First-principles data

When Sn<sub>3</sub>Pt<sub>2</sub>S<sub>7</sub>Se<sub>3</sub> [P3m1] is calculated with r²SCAN+rVV10 (remark: doubtful: it includes the strain energy of another functional's geometry), the enthalpy of formation is -0.49 eV/atom. When Na<sub>2</sub>MgGeS<sub>4</sub> [I-42m] is calculated with TASK, the m<sub>e</sub>* is 0.71 m_0. When CH<sub>4</sub>N<sub>2</sub>Se [Pnma] is calculated with HSE06+D3, the m<sub>e</sub>* is 1.37 m_0. When SrPb<sub>2</sub>Te<sub>3</sub> [P-3m1] is calculated with vdW-DF2, the lowest Γ-point phonon frequency excluding acoustic modes (imaginary reported as negative) is 37.26 cm⁻¹. We ran DFT-r2SCAN on Cu<sub>3</sub>AlTe<sub>4</sub> [I-42m] (+2% [001] uniaxial strain, lateral dimensions fixed) and found that its calculated energy gap is 0.00 eV. When Cr<sub>4</sub>SnS<sub>8</sub> [F-43m] (parallel spin alignment) is calculated with DFT-r2SCAN, the largest on-site spin moment is 3.063 μB. We ran DFT-PBEsol on ordered Ge<sub>0.375</sub>Sn<sub>0.625</sub> [Fmm2] and found that its volume per atom is 30.2 A^3/atom. We ran DFT-HSE06 on Gd<sub>2</sub>Mn<sub>2</sub>O<sub>7</sub> [C2/m] and found that its calculated energy gap is 0.00 eV. Experimentally, unstrained CeIr3 (R-3m) has a volume of 17.65 Å³/atom (diffraction). We ran PET-OMat-S (machine-learned potential) on CeIr<sub>3</sub> [R-3m] (+1.6% [11-20] uniaxial strain) and found that its volume per atom is 18.2 A^3/atom. We ran DFT (LDA) on NbIr<sub>2</sub> [C2/m] and found that its enthalpy of formation is -0.43 eV/atom. When NiAgCuAl [Pmmm] (+3% equibiaxial strain in (001)) is calculated with DFT-PBEsol, the near-Fermi-level density of states (DOS, window half-width ≈ 0.2 eV) is 0.433 states/eV per atom, the mean carrier speed at the Fermi energy is 5.726 10⁵ m/s and the mean biaxial stress (tension positive) is 4.783 GPa. We ran DFT-HSE06 on CsLaSTe [R3m] (-1.2% biaxial strain in the (0001) plane) and found that its calculated energy gap is 2.22 eV. Experimentally, unstrained SiC (P3m1) has a volume of 10.33 Å³/atom (diffraction). We ran PET-OMAD-S (machine-learned potential) on 36H-SiC [P3m1] (+1.5% uniaxial strain along [0001]) and found that its volume per atom is 10.5 A^3/atom. We ran OFR2 on SnPSe<sub>2</sub> [P2<sub>1</sub>/m] and found that its near-Fermi-level density of states (DOS, window half-width ≈ 0.2 eV) is 0.322 states/eV per atom. We ran r²SCAN+rVV10 on CrCoF<sub>6</sub> [R-3] and found that its volume per atom is 11.2 A^3/atom. When SrMnBi<sub>2</sub> [I-4m2] (at 6 gigapascals) is calculated with PBEsol+DMFT, the calculated energy gap is 0.00 eV. We ran r²SCAN-L on TaNbIr [Fmmm] (remark: doubtful: it includes the strain energy of another functional's geometry) and found that its enthalpy of formation is -0.40 eV/atom. We ran DFT-r2SCAN on URuGa<sub>5</sub> [P4/mmm] (shear strain of +2.4% between the [110] and [001] directions) (remark: not the ground state; doubtful: the cells may be in different spin or electronic states, so their differences needn't come from the stated change) and found that its elastic strain energy is -5.872 meV per atom. We ran DFT-PBEsol on Sr4Ni3Sb [Pmm2] and found that its lowest Γ-point phonon frequency excluding acoustic modes (imaginary reported as negative) is 37.52 cm⁻¹. When NaBaCoH6 [F-43m] is calculated with DFT-PBEsol (remark: without LO-TO splitting), the top zone-centre optical mode is 1833 cm⁻¹. We ran PET-OMAD-S (machine-learned potential) on ordered W<sub>0.5</sub>Mo<sub>0.5</sub>NbAs<sub>2</sub> [Pmm2] (remark: without LO-TO splitting) and found that its top zone-centre optical mode is 284 cm⁻¹. We ran DFT-PBEsol on Os8Al [I4/mmm] and found that its volume per atom is 14.1 A^3/atom. We ran EV93 on Cu<sub>2</sub>NbVO<sub>6</sub> [R3] (-1.5% [0001] uniaxial strain) (remark: doubtful) and found that its hole effective mass (harmonic mean over directions) is 3.328 m_0. When tetragonal CHN is calculated with DFT (LDA) (remark: without LO-TO splitting), the top zone-centre optical mode is 2920 cm⁻¹. When CdVF<sub>6</sub> [Fm-3m] (spin-unpolarized) is calculated with DFT-PBEsol, the volume per atom is 16.6 A^3/atom. We ran DFT-r2SCAN on CdMnS2 [R3m] (remark: not the ground state) and found that its volume per atom is 23.8 A^3/atom. When N [Immm] (at 4.5 gigapascals) is calculated with HSE06+D3, the volume per atom is 14.6 A^3/atom. We ran DFT (LDA) on AgCuInTe<sub>3</sub> [Cm] and found that its enthalpy of formation is 0.00 eV/atom. When C<sub>6</sub>H<sub>8</sub>B<sub>2</sub>Te<sub>4</sub> [P-1] is calculated with DSH, the calculated lowest direct bandgap is 3.276 eV. When CuAg<sub>3</sub>Cd<sub>2</sub>Ge<sub>2</sub>S<sub>2</sub>Te<sub>6</sub> [P1] (at 4 gigapascals) is calculated with DFT-HSE06, the unit-cell edge length a is 7.279 Å, the b is 7.340 Å, the lattice parameter c is 8.423 Å, the calculated density is 6.156 g/cm³, the average nearest-neighbor distance ⟨d<sub>NN</sub>⟩ is 2.441 Å and the minimum distance from Cd to its nearest neighbors is 2.590 Å. When ScPd2 [Fd-3m] is calculated with v2-sregTM, the near-Fermi-level density of states (DOS, window half-width ≈ 0.2 eV) is 0.717 states/eV per atom. When La2Ru4GeSb3 [P-4m2] is calculated with DFT-HSE06 (remark: doubtful: it includes the strain energy of another functional's geometry), the enthalpy of formation is -0.69 eV/atom.